Computed values

formula, space group, functional, remark, calculated energy band gap [eV], experimental value
FeSeS, P2/m, hybrid DFT (HSE06), -, 1.45, -
CsMn(HSO4)(SO4)·2H2O, P1, hybrid DFT (HSE06), -, 5.63, -
YTaON2, Pnma, hybrid DFT (HSE06), -, 2.10, "YTaON2 (alloy, Pnma): band gap 2.1 eV (diffuse reflectance)"
In2LiCsCl8, R-3, r2SCAN+rVV10, -, 4.12, -
Ag3TeBr2Cl6, C2/m, hybrid DFT (HSE06), -, 0.00, -
RhNa5O4, C2/m, DFT (r2SCAN), -, 0.46, -
K2GeP2, Ibam, hybrid DFT (HSE06), -, 1.91, -
Si7C, P-43m, hybrid DFT (HSE06), -, 0.21, -
Cu2RhO6Se, C2/c, DFT (r2SCAN), -, 0.00, -
CsAmNb2O7, Pmc21, hybrid DFT (HSE06), -, 2.70, -
CaAgRb2Cl5, Cmc21, hybrid DFT (HSE06), -, 4.62, -
AgNaCsBr3, P21/m, r2SCAN+rVV10, -, 2.89, -
Sr(NO3)2 (strontium nitrate), Fdd2, hybrid DFT (HSE06), -, 5.41, -
Cr2P3O11, C2/c, hybrid DFT (HSE06), -, 0.45, -
Al3IrLa3Ge2, P-62m, DFT (r2SCAN), -, 0.00, -
BaZnSe2O8, R-3, hybrid DFT (HSE06), -, 5.37, -
CdBaRb2As2, Pmc21, hybrid DFT (HSE06), -, 0.78, -
TcCa2NaH6, Fm-3m, hybrid DFT (HSE06), -, 3.05, -
Ca2PuTe3, Immm, hybrid DFT (HSE06), -, 0.00, -
CoMg6CuO8, P4/mmm, hybrid DFT (HSE06), -, 0.78, -
CsCeS2, P63/mmc, hybrid DFT (HSE06), -, 2.86, -
A-type Lu2O3, P-3m1, hybrid DFT (HSE06), -, 5.53, "Lu2O3 (cubic, Ia-3): band gap 5.8 eV"
CHN5O2, P21, r2SCAN+rVV10, -, 3.48, -
Au4CuY5, P4/mmm, DFT (r2SCAN), -, 0.00, -
PdK2Br2Cl2, Pmm2, hybrid DFT (HSE06), -, 2.64, -
YRhP, P-6m2, DFT (r2SCAN), -, 0.00, -
HgTl3K3Br8, R-3m, r2SCAN+rVV10, -, 2.36, -
V2Er2O7, Fd-3m, hybrid DFT (HSE06), 4f levels left out, 2.07, -
PbCu2O2, C2/c, hybrid DFT (HSE06), -, 1.59, "band gap 1.7 eV (powder, optical measurement)"
Ta2CoMg2O8, C2/c, hybrid DFT (HSE06), -, 4.34, -
Ba3GeSe4, Pmn21, hybrid DFT (HSE06), -, 2.69, -
TcCdO4Br, C2/m, hybrid DFT (HSE06), -, 2.84, -